Computed values

Ba2SiO4 [P6_3]
functional: r2SCAN meta-GGA
magnetic moment: 0.00 μB per atom

KBa3(CN2)(N3)F4 [Cmme]
functional: r²SCAN+rVV10
E_form: -2.14 eV atom⁻¹

PbV2O7 [Pa-3]
functional: HSE06 hybrid DFT
calculated Eg^dir: 3.34 eV

Cu2SnSeS2 [Cmc2_1]
functional: HSE06 hybrid DFT
calculated electronic band gap: 0.59 eV

BaAc2GeSe2(103) surface [Pmmn]
functional: r²SCAN+rVV10
vacuum work function: 2.92 eV

La5AuTe4 [I4/m], (310) surface
functional: r²SCAN+rVV10
vacuum work function: 2.95 eV

alpha-Sr2VO4 [I4/mmm]
functional: r²SCAN+U
bulk modulus B: 131 GPa
experiment: bulk modulus 135 GPa (powder, Vinet fit)

BaPdSi [P2_13]
functional: r2SCAN meta-GGA
G: 27 GPa
E-modulus: 71 GPa

V2W [Fmmm]
functional: r2SCAN meta-GGA
E_form: -0.04 eV atom⁻¹

Mg2Hg8SeS9 [P-4m2]
functional: r²SCAN+rVV10
magnetic moment: 0.00 μB per atom

GaTe [R3m]
functional: r2SCAN meta-GGA
ρ: 5.14 g/cm^3
energy relative to the most stable decomposition products: -91 meV atom⁻¹
E_coh: 3.00 eV atom⁻¹
experiment: GaTe (monoclinic, C2/m): density 5.44 g/cm³

Ge3Mo4N3 [P6_3/mcm]
functional: r2SCAN meta-GGA
E_form: -0.12 eV atom⁻¹

Ba2Ni2CuN2 [Cmce]
functional: r2SCAN meta-GGA
E_form: -0.46 eV atom⁻¹

LiZnBeAlS4 [Pc]
functional: r2SCAN meta-GGA
EST(h⁺): 0.16 eV
energy of the self-trapped hole level above the valence band maximum: 1.09 eV

Ge2NbOF7(100) surface [Pc]
functional: r²SCAN+rVV10
remark: perhaps lowered by a distortion
surface energy σ: 0.36 J m⁻²

V6WSe11S3 [R3]
functional: r²SCAN+D4
remark: the magnetic order is undecided
magnetic moment: 0.00 μB per atom

InSiSe3 [P-31m]
functional: r²SCAN+rVV10
bulk modulus B: 33 GPa

Ta3Re4Al(213) surface [I4/mmm]
functional: r2SCAN meta-GGA
vacuum work function: 4.26 eV

PbTi2O6 [P-31m]
functional: r²SCAN+rVV10
energy relative to the most stable decomposition products: 14 meV atom⁻¹

Be2SiC2 [Ibca]
functional: r2SCAN meta-GGA
cell volume per atom: 8.3 Å3/atom

YHf2N3 [P-3m1], (10-12) surface
functional: r2SCAN meta-GGA
surface energy σ: 1.54 J m⁻²

LiGaZrSn2Ta2O13 [C222_1], point defect H_i
functional: the study of a defect (r²SCAN, against HSE06's band edges)
defect formation energy at mid-gap under the most favorable growth conditions: -0.16 eV

Zr6O11(001) surface [Pmm2]
functional: r2SCAN meta-GGA
remark: may be polar
surface energy σ: 1.54 J m⁻²

NaLi2Ga4SbTe6 [P1]
functional: r2SCAN meta-GGA
bulk modulus B: 33 GPa

ScCuSb [F-43m], compare: mixture
functional: RPBE
volume V from the Hammer–Hansen–Nørskov functional (RPBE): 20.87 Å3/atom
RPBE formation energy: -0.467 eV atom⁻¹

kappa-carbide Co3AlC(111) surface
functional: r2SCAN meta-GGA
surface energy σ: 2.39 J m⁻²

Bi12Ga11BO48 [Cmmm]
functional: HSE06 hybrid DFT
calculated electronic band gap: 0.88 eV

NaLaBiScO6 [Pc]
functional: HSE06 hybrid DFT
calculated electronic band gap: 3.61 eV

Co3CuGe4 [Pm]
functional: r2SCAN meta-GGA
ρ: 8.26 g/cm^3
energy relative to the most stable decomposition products: 46 meV atom⁻¹
E_coh: 4.23 eV atom⁻¹
density of states at the Fermi energy: 0.22 per eV per atom

Pr3IrTe4 [Cc]
functional: HSE06 hybrid DFT
remark: 4f levels left out
calculated Eg^dir: 0.91 eV
calculated E_gap with SO coupling: 0.85 eV

CsHf8N11 [P-3m1]
functional: r2SCAN meta-GGA
G: 25 GPa
E-modulus: 66 GPa

La3CuAl2O9 [P-3c1]
functional: r2SCAN meta-GGA
magnetic moment: 0.00 μB per atom